Computed values

r²SCAN+D3 gives Ba1 La2 O5 Zn1 [I4/mcm, No. 140] an optical dielectric constant of 4.46.

HSEsol gives KTP-type rubidium titanyl phosphate a calculated band gap E_g of 4.93 eV. In the lab, it shows an optical gap of 3.22 eV (along c, polarized transmission).

B3LYP predicts that N8 Si5 Sr2 [Pmn2₁, No. 31] has a calculated direct band gap of 4.89 eV. Measurements on it find an optical gap of 4.4 eV (approximate, reflection spectrum).

HSE06 gives iridarsenite (iridium diarsenide) (using the r²SCAN-relaxed structure) a calculated direct band gap of 1.58 eV.

r2SCAN predicts that wolframite-type nickel(II) tungstate (remark: in its own antiferromagnetic order) has a net magnetic moment μ of 0.00 μB/atom.

r2SCAN gives Al1 Sc2 [P6₃/mmc, No. 194] a heat of formation of -0.38 eV atom⁻¹.

RPBE predicts that zinc-blende cadmium telluride [F-43m, No. 216] has a lattice parameter a of 6.719 angstrom. Experimentally, it has a = 6.486 Å (cubic, 298 K).

r2SCAN predicts that ferrous bromide [P-3m1, No. 164] has a cohesive energy of 3.16 eV atom⁻¹. Experiment gives it a cohesive energy of 3.09 eV per atom (heats of formation).

r2SCAN gives rock-salt quicklime [Fm-3m, No. 225] a highest zone-centre mode frequency (LO/TO splitting included) of 566 1/cm and a LO phonon frequency at Γ of 566 1/cm. In experiments on CaO (Fm-3m), the zone-centre LO phonon is 557 cm⁻¹ (NaCl type).

revPBE predicts that cubic gallium(III) nitride has a cell volume per atom of 12.0 Å³ per atom. In the lab, GaN (P63mc) shows a volume of 11.52 Å³/atom (diffraction).

r2SCAN predicts that A15 Mo3Ga [Pm-3n] has a heat of formation of -0.19 eV atom⁻¹. Experimentally, it has a formation enthalpy of -66.4 kJ/mol (powder, high-temperature direct synthesis calorimetry).

vdW-DF2 predicts that cotunnite-type barium hydride has a cell volume per atom of 19.5 Å³ per atom. Experiment gives it a volume of 18.54 Å³/atom (diffraction).